Task: estimate the CHGNet 0.3.0 (machine-learned potential) result for cubic perovskite strontium tin oxide.
Answer: cell volume per atom 13.9 Å3/atom
In the lab, SrSnO3 (Pnma) shows a volume of 13.13 Å³/atom (diffraction).